Calculated properties

With DFT (PBEsol), we obtain for CuSn2 (C2/m) a computed band gap of 0.00 eV.
With MN15-L, we obtain for MnNiO2 (Cmmm) (remark: doubtful) a computed band gap of 0.00 eV.
With DFT (PBEsol), we obtain for Al4P2AsSb (R3m) (under biaxial strain of +1.5% in the (0001) plane) a computed band gap of 0.33 eV.
With HSE06+D3, we obtain for C2BiSbO6 (R3m) a computed band gap of 2.61 eV.
Calculations on V3N (P6322) (using the Fe3N cell parameters) with optB86b-vdW yield a computed band gap of 0.00 eV. Measurements on unstrained V3N (phase not stated) find a band gap of 0 eV (metallic, no gap).
With HSEsol, we obtain for half-Heusler LuPdBi (F-43m) a computed band gap of 0.00 eV.
With r2SCAN meta-GGA, we obtain for AlGaSe5 (I-4) a computed band gap of 1.95 eV.
With r2SCAN meta-GGA, we obtain for wurtzite MnTe (P63mc) (remark: not the ground state) a computed band gap of 0.82 eV. When MnTe (P63mc) is measured, the band gap is 2.4 eV (film, UV-Vis absorption).
Calculations on ordered AlAs0.6Sb0.4 (Imm2) (under biaxial strain of +2% in the (001) plane) with HSE06 hybrid DFT yield a computed band gap of 1.43 eV.
Calculations on CsRbLiAlH6 (P3m1) with PBE0 yield a computed band gap of 4.33 eV.
With DFT (PBEsol), we obtain for ordered Sn0.75Ge0.25Se (Cm) (external pressure of 1.5 GPa) a computed band gap of 0.29 eV.
Calculations on MnSn (P213) (using the MnGe cell parameters) with PBEsol+DMFT yield a computed band gap of 0.00 eV.
Calculations on ScPt2Pb (Fm-3m) (using the ScCo2Pb cell parameters) with DFT (PBEsol) yield a computed band gap of 0.00 eV.
Calculations on LiSrAs (P63/mmc) with HSE06 hybrid DFT yield a computed band gap of 1.92 eV.
With HSE06 hybrid DFT, we obtain for V2MoO8 (Cmm2) ((001) in-plane biaxial strain of +2%, no out-of-plane cell relaxation) a computed band gap of 2.11 eV.
Calculations on ordered MgS0.2Te0.8 (I-4) with DD-PBE0 yield a computed band gap of 3.59 eV.
Calculations on K2Li2HfSe4 (C2/m) with r²SCAN+D3(BJ)-ATM yield a computed band gap of 1.37 eV.
Calculations on Zr2CO (R3m) with DFT-LDA yield a computed band gap of 0.00 eV.
With DFT (PBEsol), we obtain for InGaZnO4 (R3m) (+2% biaxial strain in the (0001) plane, other dimensions held) a computed band gap of 1.03 eV. When unstrained InGaZnO4 (R-3m) is measured, the band gap is 3.5 eV (single crystal).
With PBEsol+DMFT, we obtain for NiTa2S6 (P42/mnm) a computed band gap of 0.00 eV.
Calculations on HfSnPtSe6 (Cm) (using the TiSnPtSe6 cell parameters) with HSE06+D3(BJ) yield a computed band gap of 1.03 eV.
Calculations on Sr2Mg2PdPtSi4 (C222) with HSE06 hybrid DFT yield a computed band gap of 0.00 eV.
With HSE06 hybrid DFT, we obtain for CsLiZnS2 (I-4m2) a computed band gap of 3.77 eV.
Calculations on CdNiC2O6 (R-3) (-1% biaxial strain in the (0001) plane) with DFT (PBEsol) yield a computed band gap of 1.60 eV.